Computed values

| compound | symmetry | case | functional | remark | result | observed |
|---|---|---|---|---|---|---|
| CaRhPtO6 | P312, trigonal | - | PBEsol | - | net spin moment 0.3 Bohr magnetons per atom | - |
| rock-salt PbSe | Fm-3m | - | rMS-RPBEl | - | volume 30 Å^3/atom | volume 28.45 Å³/atom (120 K, diffraction) |
| Co2PtNiAlSi | I212121, orthorhombic | - | PET-OMat-S (machine-learned potential) | - | K_0 155 GPa | - |
| VMo2NbC4 | Cmmm, orthorhombic | - | PBEsol | - | volume 10 Å^3/atom | - |
| Hf2SiO | P63/mmc, hexagonal | +1.5% biaxial strain in the (0001) plane | r2SCAN | - | ε_⊥ (normal to the (0001) plane) -1.493 % | - |
| NaLiAu2Pb2Te4 | P2, monoclinic | - | DD-r2SCANH | - | calculated E_g (direct) 2.205 eV | - |
| MgSn2S2Se | Immm, orthorhombic | - | mBEEF | - | orientationally averaged effective hole mass (harmonic average) 0.200 m_0 | - |
| NaScTiPbO6 | R3, rhombohedral | - | r2SCAN | - | E_form -2.5 eV/atom | - |
| HgPbF6 | R-3, rhombohedral | - | PBEsol+D3 | without LO-TO splitting | highest phonon wavenumber at q = 0 (without LO–TO splitting) 492 cm⁻¹ | - |
| chalcopyrite CuBSe2 | - | +1% biaxial strain in the (001) plane | HSE06 | - | calculated E_g (direct) 2.347 eV | - |
| NiAs-type SnCu | - | - | vdW-DF-cx | - | E_form -0.1 eV/atom | - |
| RbNaMg2As2 | P4mm | - | HSE06 | - | lowest optical phonon frequency at Γ (imaginary shown as negative) 72.25 cm⁻¹ | - |